First-principles data

Q: What does PBEsol+D3 give for GaInNa2H4 (Amm2, #38)?
A: The mean atomic volume is 15 Å3/atom.

Task: estimate the DFT-PBEsol result for Ge2ZrTiO8 (Imm2, #44).
Answer: mean atomic volume 11 Å3/atom

Q: What does DFT-PBEsol give for Ba2Cu3S5 (Cmmm) (+3% biaxial strain in the (001) plane)?
A: The mean atomic volume is 24 Å3/atom.

Task: estimate the MEAM (force field) result for Pt4Mo (I4/m, #87) (-0.5% isotropic strain within the (001) plane).
Answer: mean atomic volume 15 Å3/atom

Task: estimate the DFT-PBEsol result for HgBa2Ge (Fm-3m, #225).
Answer: mean atomic volume 33 Å3/atom

Q: What does TM give for MgIn3O (Pm-3m)?
A: The mean atomic volume is 22 Å3/atom.

Q: What does PBEsol+D3(BJ) give for MgGeP2 (I-42d) (at 1.5 GPa)?
A: The mean atomic volume is 21 Å3/atom.

Q: What does SOGGA11 give for AlGa3Sb4 (Amm2, #38)?
A: The mean atomic volume is 29 Å3/atom.

Q: What does BLYP give for MgSc2O4 (Fd-3m)?
A: The mean atomic volume is 13 Å3/atom.

Task: estimate the DFT-PBEsol result for HgInI (F-43m).
Answer: mean atomic volume 37 Å3/atom

Q: What does DFT-PBEsol give for In2AlN3 (P63mc)?
A: The mean atomic volume is 14 Å3/atom.

Task: estimate the DFT-r2SCAN result for InScYN3 (I4mm, #107).
Answer: mean atomic volume 13 Å3/atom

Task: estimate the DFT-PBEsol result for Cu3NaSe2 (P-3m1, #164).
Answer: mean atomic volume 22 Å3/atom

Q: What does DFT-PBEsol give for TaW4 (R-3m)?
A: The mean atomic volume is 16 Å3/atom.

Task: estimate the DFT (LDA) result for SnSe (P3m1) (remark: doubtful: it relaxed to a cell whose proportions differ from the given one's by over 8%).
Answer: mean atomic volume 27 Å3/atom
In the lab, SnSe (Fm-3m) shows a volume of 27.27 Å³/atom (diffraction).

Q: What does rVV10 give for CrW2Se4Te2 (P3m1, #156) (remark: not the ground state; doubtful)?
A: The mean atomic volume is 23 Å3/atom.